Q: What does HSE give for HfAl4GeSi2O14 in No. 8?
A: The calculated bandgap energy is 5.87 eV.

Q: What does PBE+U give for Cr2VCa4O10 in No. 8?
A: The a-axis length is 5.394 Å, the unit cell dimension b is 27.35 Å, the c is 3.827 Å and the lattice angle β of the conventional cell is 134.7 °.

Q: What does GGA-PBE give for Zn17Ce2 in No. 166?
A: The a-axis length is 9.054 Å, the c is 13.27 Å, the volumetric mass density is 7.360 g/cc and the mean distance to the closest neighbouring atom is 2.655 Å.
Measurements on it find a = 9.091, c = 13.285 Å (diffraction).

Q: What does PET-OMat-S+D3(BJ) (machine-learned potential) give for Zr2I3Br3 in No. 6?
A: The Voigt–Reuss–Hill shear modulus is 9.21 GPa and the VRH Young's modulus is 22.96 GPa.

Q: What does PBEsol+U give for dilithium manganese silicate (Li2MnSiO4) in No. 42?
A: The highest spin magnetic moment among all atomic sites is 3.978 Bohr magnetons.

Task: estimate the GGA-PBEsol result for MoNaO3 in No. 167 (-0.5% biaxial strain parallel to (0001)).
Answer: DOS within ~0.2 eV of EF 0.217 states/eV per atom

Task: estimate the GGA-PBE result for AgAu3Pd4 in No. 12 (-1.5% biaxial strain parallel to (100)).
Answer: a-axis length 12.65 Å, unit cell dimension b 2.811 Å, c 9.301 Å, volumetric mass density 14.27 g/cc, mean distance to the closest neighbouring atom 2.810 Å and min. Pd–1NN distance 2.809 Å

Q: What does PBE+D3(BJ) give for Sb2STe2 in R3m (+0.75% biaxial strain in the (0001) plane)?
A: The out-of-plane strain normal to (0001) is -0.849 %.

Task: estimate the GGA-PBEsol result for scandium orthoaluminate (ScAlO3) in No. 161 (under uniaxial strain of -3.6% in the [0001] direction).
Answer: elastic strain energy 8.958 meV per atom and uniaxial tensile stress (negative in compression) -7.745 GPa

Task: estimate the MACE-MPA-0 (machine-learned potential) result for Tl2MgN2 in No. 166.
Answer: C44 18.07 GPa, Voigt-Reuss-Hill Poisson ratio ν_VRH 0.331, longitudinal sound velocity vl (polycrystalline) 3.630 km s⁻¹, transverse sound velocity vt of the polycrystalline aggregate 1.823 km s⁻¹ and Debye characteristic temperature from elastic data 241.1 K

Q: What does MACE-MPA-0 (machine-learned potential) give for Ag2Ni in No. 139?
A: The bulk modulus is 102 GPa.

Task: estimate the GGA-PBE result for Pt8GeSi3 in No. 10 (+1% biaxial strain in (001), no Poisson relaxation).
Answer: DOS within ~0.4 eV of EF 0.286 states/eV per atom, elastic strain energy 4.419 meV per atom and average in-plane normal stress (+ tensile, − compressive) 4.286 GPa

Q: What does SevenNet-0 (machine-learned potential) give for Zn3Ca2Ba2HgO8 in No. 123?
A: The atomic volume is 15.7 Å^3/atom.

Q: What does r²SCAN give for LiInO in No. 123 (+1.5% biaxial strain in (001), no Poisson relaxation) (remark: without LO-TO splitting)?
A: The highest phonon wavenumber at q = 0 (without LO–TO splitting) is 374 cm^-1.

Task: estimate the GGA-PBE result for Ni2Fe in No. 227.
Answer: volumetric mass density 8.169 g/cc, mean distance to the closest neighbouring atom 2.451 Å, a-axis length 6.556 Å and d_min(Ni–any atom) 2.318 Å
In experiments on Ni2Fe (awaruite, Pm-3m), the density is 8.1 g/cm³ (natural mineral, specific gravity, minor Co, S and SiO2).

Q: What does GGA-PBE give for AlGa2LuO6 in No. 8 (+3% biaxial strain parallel to (001))?
A: The elastic strain energy is 17.43 meV per atom and the average in-plane normal stress (+ tensile, − compressive) is 7.687 GPa.

Task: estimate the WC result for IrRuNa4O6 in No. 5.
Answer: highest spin magnetic moment among all atomic sites 1.167 Bohr magnetons

Q: What does PBE0@PBE give for SnGe2SiO8 in No. 47 (-1.5% biaxial strain parallel to (001))?
A: The calculated bandgap energy is 4.31 eV.

Q: What does HSE06@PBE give for AlGaInP3 in No. 44?
A: The calculated bandgap energy is 2.21 eV.

Q: What does GGA-PBEsol give for Pb3Sn2O7 in I4/mmm?
A: The volumetric mass density is 9.314 g/cc, the mean distance to the closest neighbouring atom is 2.170 Å, the a-axis length is 4.080 Å, the c is 20.80 Å and the mean distance between the tin site and the 6 closest atoms is 2.045 Å.

Q: What does r²SCAN give for AlGaP2 in No. 156?
A: The atomic volume is 20.4 Å^3/atom.

Q: What does rev-vdW-DF2 give for ZnPb2I6 in No. 156?
A: The volumetric mass density is 5.935 g/cc, the mean distance to the closest neighbouring atom is 3.128 Å, the a-axis length is 4.344 Å, the c is 21.25 Å and the mean distance between the zinc site and the 6 closest atoms is 2.944 Å.

Q: What does MACE-MPA-0 (machine-learned potential) give for In2CuCoLi4 in No. 160 (+1.5% biaxial strain parallel to (11-20))?
A: The atomic volume is 15.9 Å^3/atom.

Task: estimate the GGA-PBEsol result for Al3CuHf2 in No. 8 (-3% biaxial strain parallel to (001)).
Answer: longest Al bond length in the first coordination shell 2.948 Å and out-of-plane strain normal to (001) 2.418 %